Simulation summary

[MACE-MPA-0 (machine-learned potential)] FeInO3 (space group R32) (remark: not the ground state; without LO-TO splitting): highest phonon wavenumber at q = 0 (without LO–TO splitting) = 566 cm^-1
[DFT-LDA] Al2AsSb (space group R3m) (remark: without LO-TO splitting): highest phonon wavenumber at q = 0 (without LO–TO splitting) = 363 cm^-1
[bond-order (force field)] wurtzite GaAs (remark: without LO-TO splitting): highest phonon wavenumber at q = 0 (without LO–TO splitting) = 309 cm^-1; vs experiment: GaAs (P63mc): highest zone-centre phonon = 267 cm⁻¹ (nanostructure, Raman scattering at room temperature)
[DFT-LDA] ZrS2, free-standing 2D crystal, isotropic in-plane strain of +0.75% (remark: without LO-TO splitting): highest phonon wavenumber at q = 0 (without LO–TO splitting) = 340 cm^-1
[MACE-MPA-0+D3(BJ) (machine-learned potential)] CaSO4 (space group F-43m), +1% uniaxial strain along [001] (remark: without LO-TO splitting): highest phonon wavenumber at q = 0 (without LO–TO splitting) = 1064 cm^-1; vs experiment: unstrained CaSO4 (Cmcm): highest zone-centre phonon = 1160 cm⁻¹ (Raman)
[DFT (PBE)] ScCu2 (space group I4/mmm) (remark: without LO-TO splitting): highest phonon wavenumber at q = 0 (without LO–TO splitting) = 252 cm^-1
[DFT (PBE)] LaBiGa2O6 (space group R3) (remark: without LO-TO splitting): highest phonon wavenumber at q = 0 (without LO–TO splitting) = 646 cm^-1
[DFT (PBE)] SnWTe8 (space group P422) (remark: without LO-TO splitting): highest phonon wavenumber at q = 0 (without LO–TO splitting) = 161 cm^-1
[MACE-MPA-0 (machine-learned potential)] InCu7O4 (space group C2/m), -2% (001) biaxial strain (remark: without LO-TO splitting): highest phonon wavenumber at q = 0 (without LO–TO splitting) = 636 cm^-1
[DFT (PBE)] Ga2TeSe, free-standing 2D crystal (remark: without LO-TO splitting): highest phonon wavenumber at q = 0 (without LO–TO splitting) = 284 cm^-1
[DFT (PBEsol)] MgAg2Cd (space group Fm-3m) (remark: without LO-TO splitting): highest phonon wavenumber at q = 0 (without LO–TO splitting) = 216 cm^-1
[MACE-MPA-0 (machine-learned potential)] FeIr6Au (space group P4/mmm) (remark: without LO-TO splitting): highest phonon wavenumber at q = 0 (without LO–TO splitting) = 195 cm^-1
[PET-OMat-S (machine-learned potential)] NiSnP2O8 (space group C2/m) (remark: without LO-TO splitting): highest phonon wavenumber at q = 0 (without LO–TO splitting) = 1170 cm^-1
[r2SCAN meta-GGA] Heusler TiFe2Sn (remark: without LO-TO splitting): highest phonon wavenumber at q = 0 (without LO–TO splitting) = 278 cm^-1
[MACE-MPA-0+D3(BJ) (machine-learned potential)] HfPtS2Se2 (space group P2/m) (remark: without LO-TO splitting): highest phonon wavenumber at q = 0 (without LO–TO splitting) = 305 cm^-1
[DFT (PBEsol)] NbRuCoAl (space group P4mm), +2% [001] uniaxial strain (remark: without LO-TO splitting): highest phonon wavenumber at q = 0 (without LO–TO splitting) = 363 cm^-1
[DFT (PBE)] Ba2ZrTiO6 (space group Fm-3m), at 5 GPa (remark: without LO-TO splitting): highest phonon wavenumber at q = 0 (without LO–TO splitting) = 785 cm^-1
[DFT-LDA] Li3Ga (space group Fm-3m), on the lattice of Li3Ag (remark: without LO-TO splitting): highest phonon wavenumber at q = 0 (without LO–TO splitting) = 391 cm^-1
[PET-MAD-S 1.6 (machine-learned potential)] Hf2Ti2C3N (space group R3m) (remark: without LO-TO splitting): highest phonon wavenumber at q = 0 (without LO–TO splitting) = 698 cm^-1
[PBE+D3(BJ)] NbWS4 (space group P-6m2), +1.5% (0001) biaxial strain (remark: without LO-TO splitting): highest phonon wavenumber at q = 0 (without LO–TO splitting) = 410 cm^-1
[PET-MAD-S 1.6 (machine-learned potential)] Ga3Al3PSb5 (space group P3m1) (remark: without LO-TO splitting): highest phonon wavenumber at q = 0 (without LO–TO splitting) = 375 cm^-1
[SevenNet-l3i5 (machine-learned potential)] B2 AlRu (space group Pm-3m), -3% uniaxial strain along [111], other dimensions held (remark: without LO-TO splitting): highest phonon wavenumber at q = 0 (without LO–TO splitting) = 302 cm^-1
[DFT (PBEsol)] YSc2InN4 (space group I4/mmm), +2.25% shear strain between [110] and [001] (remark: without LO-TO splitting): highest phonon wavenumber at q = 0 (without LO–TO splitting) = 538 cm^-1
[PET-OMat-S (machine-learned potential)] Li2BaSi4 (space group Ima2) (remark: without LO-TO splitting): highest phonon wavenumber at q = 0 (without LO–TO splitting) = 488 cm^-1